DFT results

orthorhombic Mg2PN3 (Cmc21), arsenic substituting for phosphorus (As(P)), 25% As doping by HSE => computed widest DOS gap near the Fermi level EF 4.783 eV, computed E_LUMO − E_HOMO 4.783 eV [experiment: undoped Mg2PN3 (Cmc21): band gap = 5.0 eV (powder, diffuse reflectance)]
tetragonal RbCuFCl2 (I4/mcm), (100) surface, d_slab = 10.9 Å by r²SCAN => E_surf 0.24 J m⁻²
triclinic calcium tin sulfide (CaSn2S5) (P-1), (010) surface, d_slab = 12.8 Å by r²SCAN => electron affinity χ 5.08 eV
hexagonal intermetallic Ni6CoPt (P-6m2) by HSE (remark: doubtful: the cell isn't fully relaxed) => E_f -0.10 eV per atom
Ta3S5 (P1), As substituting for S (site 7 of 10), 1 in 20 by r²SCAN => computed E_LUMO − E_HOMO 0.000 eV
rhombohedral vanadium iron aluminum silicide (VFe4AlSi2) (R-3m), tantalum substituting for vanadium (Ta(V)), 1/4 substitution by optB88-vdW => computed widest DOS gap near the Fermi level EF 0.307 eV, computed E_LUMO − E_HOMO 0.307 eV
tetragonal intermetallic Sc3CoZn2 (P4/mmm), neutral scandium-on-cobalt antisite defect (Sc(Co)), 24-atom cell, chemical potentials of the pure elements by HSE (remark: doubtful: it includes the strain energy of another functional's geometry) => E_form 2.82 eV
monoclinic indium gallium nitride (InGaN2) (Pm), zinc substituting for gallium (Zn(Ga)) (site 2 of 3), 1/6 substitution by GGA-PBEsol (remark: doubtful) => net spin magnetization integrated over the cell 0.106 μB, maximum spin magnetic moment on a single atom 0.023 μB
In4P2AsSb (P-4m2) by HISS => computed widest DOS gap near the Fermi level EF 0.811 eV, computed E_LUMO − E_HOMO 0.811 eV
Sc2Zr6SO (Fm-3m) by GGA-PBEsol => volume 20.3 Å^3/atom
La2Ni3GaGe4 (P-4m2), neutral Ge-on-Ni antisite (4-fold site), 30-atom cell, from the pure elements by HSE (remark: doubtful: it includes the strain energy of another functional's geometry) => E_form 0.78 eV
rhombohedral intermetallic Nb3Mo4 (R-3), tantalum substituting for niobium (Ta(Nb)), 1/12 substitution by r²SCAN => density of states within about 0.4 eV of the Fermi energy 0.597 states/eV per atom
cubic intermetallic Ir7In (Fm-3m) by SG4 => density of states within about 0.4 eV of the Fermi energy 0.822 states/eV per atom
monoclinic intermetallic Y4PdNi (C2/c), (001) surface, d_slab = 5.1 Å by r²SCAN => computed VBM–CBM gap 0.00 eV
tetragonal lanthanum nickel ruthenium germanide (LaNiRuGe2) (I-4m2) by HSE (remark: doubtful: it includes the strain energy of another functional's geometry) => E_f -0.75 eV per atom
orthorhombic intermetallic CoNi3Al3 (Imm2) by r²SCAN => total magnetic moment per atom 0.22 μ_B/atom
cubic calcium pyroniobate (Fd-3m), barium substituting for niobium (Ba(Nb)), 1/8 substitution by DD-r2SCANH => computed widest DOS gap near the Fermi level EF 2.217 eV, computed E_LUMO − E_HOMO 0.974 eV, net spin magnetization integrated over the cell 3 μB, maximum spin magnetic moment on a single atom 0.658 μB [experiment: undoped Ca2Nb2O7 (phase not stated): band gap = 4.3 eV (powder)]
MgCd2SSe2 (P3m1), (11-20) surface, 9.7 Å film by r²SCAN (remark: doubtful: it includes the strain energy of another functional's geometry) => E_surf 0.72 J m⁻²
tetragonal barium calcium telluride (BaCaTe4) (P4/nbm) by PET-MAD-S 1.6 (machine-learned potential) => lowest ω_opt(Γ) (< 0 if imaginary) 37.30 cm⁻¹
trigonal Cr2SbTe6 (P-31m), (11-20) surface, d_slab = 7.0 Å by GGA-PBEsol (remark: not the ground state) => work function Φ 5.08 eV
cubic cobalt aluminum germanide (Co2AlGe) (Fm-3m), silicon substituting for aluminum (Si(Al)), 1/8 substitution by r²SCAN => density of states within about 0.4 eV of the Fermi energy 0.278 states/eV per atom, spin polarization P close to the Fermi level 37.09 %, net spin magnetization integrated over the cell 11.57 μB, maximum spin magnetic moment on a single atom 0.860 μB
orthorhombic strontium copper oxide (SrCuO2) (Cmcm), germanium substituting for copper (Ge(Cu)), 1/8 substitution by GGA-PBEsol => length of lattice vector a 3.546 Å, cell parameter along the b axis 15.94 Å, lattice parameter c 4.009 Å, average distance from the dopant site to its 4 nearest neighbors 1.858 Å, change in average atomic volume 1.033 %
CuGa4Al (I4/mcm), Ge substituting for Al, 1 in 4 by r²SCAN => length of lattice vector a 6.287 Å, lattice parameter c 10.05 Å, average distance from the dopant site to its 10 nearest neighbors 2.745 Å, change in average atomic volume 0.894 %
Cu3ZnAl2 (Imma), neutral Al-on-Zn antisite, 24-atom cell by r²SCAN => density of states within about 0.4 eV of the Fermi energy 0.190 states/eV per atom
Ba2UMnS4O2 (I4/mmm) by HSE (remark: doubtful) => hole effective mass mh* harmonically averaged over directions 0.872 m_e
cubic zirconium titanium oxide (Zr3TiO8) (P-43m) by HSE => computed widest DOS gap near the Fermi level EF 5.168 eV, computed E_LUMO − E_HOMO 5.168 eV
tetragonal intermetallic Pd2NiSn (P4/mmm) by TM (remark: doubtful: the average over energy may be far from the value at the Fermi level itself, and can even change the other way) => density of states within about 0.4 eV of the Fermi energy 0.645 states/eV per atom
orthorhombic yttrium scandium nitride (YSc7N8) (Pmmm), titanium substituting for scandium (Ti(Sc)) (site 3 of 4), 1/14 substitution by vdW-DF3-opt2 (remark: doubtful: it includes the strain energy of another functional's geometry) => energy of substitution 0.38 eV
tetragonal intermetallic Co3CuAl4 (P4/mmm), neutral vacancy on the cobalt sublattice (V(Co)) (site 2 of 2), 32-atom cell, chemical potentials of the pure elements by WC (remark: doubtful: it includes the strain energy of another functional's geometry) => E_form 1.29 eV
CoAgCu (C2/m), (001) surface, 13.5 Å film by HSE (remark: doubtful: it includes the strain energy of another functional's geometry) => E_surf 0.70 J m⁻²
barium copper sulfide fluoride, (100) film, thickness ~8 Å, Br replacing the outermost F atoms by GGA-PBEsol => ionization energy 4.76 eV
tetragonal ScSi2NbO8 (I-4), neutral fluorine interstitial (F(i)), periodic cell with 48 atoms by HSE => computed E_LUMO − E_HOMO 2.015 eV, net spin magnetization integrated over the cell 1 μB, maximum spin magnetic moment on a single atom 0.560 μB